First-principles data

We ran MACE-MPA-0+D3(BJ) (machine-learned potential) on K2SeBr6 (Fm-3m) (+2% uniaxial strain along [110]) and found that its V/N is 32.4 Å³/atom. In experiments on unstrained K2SeBr6 (Fm-3m), the volume is 30.91 Å³/atom (diffraction).
We ran PET-OMAD-S (machine-learned potential) on MoP (P63/mmc) (initialized in the P63mc phase) and found that its V/N is 14.1 Å³/atom. In the lab, MoP (P-6m2) shows a volume of 14.35 Å³/atom (diffraction).
We ran HSE06@PBE on CdZn2Te3 (P3m1) (+1% uniaxial strain along [1-100]) and found that its computed minimum vertical band gap is 1.435 eV.
We ran PBE+D3(BJ) on Ag2TeO3 (Pma2) and found that its V/N is 14.8 Å³/atom. In experiments on Ag2TeO3 (P21/c), the volume is 15.13 Å³/atom (diffraction).
When Sn2Ge2SeTe3 (Cm) (-1% uniaxial strain along [001]) is calculated with PBE, the d_max from Ge to its first coordination shell is 3.310 Å and the average lateral strain is 0.204 %.
When Co3Fe2Pt3 (P4mm) is calculated with PBEsol, the near-Fermi-level density of states (DOS, window half-width ≈ 0.2 eV) is 0.813 states/eV per atom, the spin polarization near the Fermi level is -37.71 % and the maximum site-projected spin moment is 2.886 μB.
When Al2TaZr (P4/mmm) is calculated with PBE, the computed energy band gap is 0.00 eV.
When Ba2O6TiZr (P4/mmm) is calculated with PBEsol, the formation energy is -3.30 eV per atom.
We ran BLYP on GeNi2 (P63/mmc) (biaxially strained by -2% in the (0001) plane) and found that its near-Fermi-level density of states (DOS, window half-width ≈ 0.2 eV) is 0.656 states/eV per atom, its E(ε) − E(0) is 9.498 meV atom⁻¹ and its average in-plane normal stress (+ tensile, − compressive) is -5.890 GPa.
We ran MACE-MPA-0 (machine-learned potential) on As3Ga5P2 (I-4m2) (-2.4% biaxial strain in (001), no Poisson relaxation) and found that its E(ε) − E(0) is 14.12 meV atom⁻¹ and its average in-plane normal stress (+ tensile, − compressive) is -4.369 GPa.
We ran PBE on InAlP2 (P-4m2) and found that its conduction-band effective mass is 0.16 mₑ.
When Bi2O8OsTa (I-4) is calculated with PBE, the formation energy is -1.52 eV per atom.
We ran PBEsol on GeNi2Pd2Si3 (Pm) and found that its V/N is 13.6 Å³/atom.
We ran rigid-ion Morse (force field) on Mg5O6Zn (C2/m) (biaxially strained by -3% in the (001) plane) and found that its V/N is 9.1 Å³/atom.
We ran GFN1-xTB (tight binding) on a freestanding sheet of S2W (uniaxial strain of +1% parallel to the shortest primitive vector, no Poisson relaxation) and found that its computed minimum vertical band gap is 2.075 eV.
We ran PBEsol on a freestanding sheet of CsF and found that its ionization potential is 5.16 eV.
When Ge2HfO8Sn (Cmm2) (biaxially strained by +2.25% in the (001) plane) is calculated with HSE06@PBE, the computed minimum vertical band gap is 3.361 eV.
When Li2O6SbTa (R3) (shear strain of +3% between the [0001] and [11-20] directions) is calculated with HSE06@PBE, the computed energy band gap is 4.86 eV.
We ran PBE+D3(BJ) on Sn3S4Se2 (C2/m) (C2/m order with 50% unlike pairs) and found that its V/N is 23.5 Å³/atom.
When Ga2AlPAs2 (P3m1) (+2.4% uniaxial strain along [0001]) is calculated with PBE, the E(ε) − E(0) is 5.176 meV atom⁻¹ and the applied uniaxial stress (σ > 0 for tension) is 3.030 GPa.
When CaCdO2 (P4/mmm) is calculated with PBE, the computed minimum vertical band gap is 0.993 eV. In experiments on Cd0.5Ca0.5O (alloy, Fm-3m), the optical gap is 2.83 eV.
When a freestanding sheet of CrGeTe3 is calculated with PBE, the net magnetic moment μ is 0.60 μB per atom.
When Cd6HgSeTe6 (Cm) is calculated with PET-OMAD-S (machine-learned potential), the compression modulus is 41 GPa.
We ran PBE on 2H-CSi (P63mc) (initial structure: wurtzite) and found that its total-energy difference E − E_R3m is 3.25 meV atom⁻¹.
We ran r²SCAN on cubic perovskite Br3CsGe and found that its elastic stiffness c44 is 11.78 GPa, its Poisson's ratio (Hill) is 0.257, its longitudinal sound speed in the polycrystalline material is 3.245 km/s, its transverse wave speed cT in a polycrystalline solid is 1.856 km/s and its Debye temperature derived from elastic moduli is 189.8 K.
We ran SevenNet-l3i5 (machine-learned potential) on AgCa2Ge (P4/mmm) and found that its modulus of rigidity (Hill average) is 17.36 GPa, its Young's modulus (Voigt–Reuss–Hill average) is 45.95 GPa and its highest Gamma-point phonon wavenumber of the calculated cell is 185.9 cm^-1.
We ran MACE-MPA-0 (machine-learned potential) on stishovite (O2Si) and found that its total-energy difference E − E_Ima2 is 199.8 meV atom⁻¹.
We ran PBE on CrVO4-type O4PV (-2.4% strain applied along the [100] axis) (remark: not the ground state) and found that its d_max from V to its first coordination shell is 2.100 Å and its average lateral strain is 0.995 %.
When LiNbSe3 (R-3c) (at a pressure of 16 GPa) is calculated with revPBE (remark: doubtful), the near-Fermi-level density of states (DOS, window half-width ≈ 0.2 eV) is 0.151 states/eV per atom.
We ran PBE on CoP4 (Immm) and found that its frequency of the lowest Γ-point optical mode (negative values denote imaginary frequencies) is -137.7 cm^-1.
We ran PBE on R-phase BiFeO3 and found that its lattice parameter a is 5.629 Å, its unit-cell edge length c is 14.03 Å, its D_calc is 8.095 g/cm^3 and its mean distance to the closest neighbouring atom is 2.033 Å. In experiments on it, a = 5.57, c = 13.9 Å (rhombohedrally distorted perovskite, 298 K, hexagonal axes) and the density is 8.33 g/cm³ (rhombohedral R3c, powder, X-ray density, XRD Rietveld).
When Cu3MgNi4O8 (R-3m) is calculated with r²SCAN, the net magnetic moment μ is 0.31 μB per atom.